[r2SCAN+D3(BJ)] tetragonal carbon diselenide (P4_2/mnm), 1.5 GPa: average volume per atom = 26.1 Å³/atom
[LDA] Heusler MnCo2Si (Fm-3m): average volume per atom = 10.4 Å³/atom; vs measured: volume = 11.09 Å³/atom (diffraction)
[SOGGA] Hf4Zr2FeAs2 (Amm2), -2% uniaxial strain along [010]: average volume per atom = 18.1 Å³/atom
[PBEsol] PbGe3C2 (P3m1): average volume per atom = 17.7 Å³/atom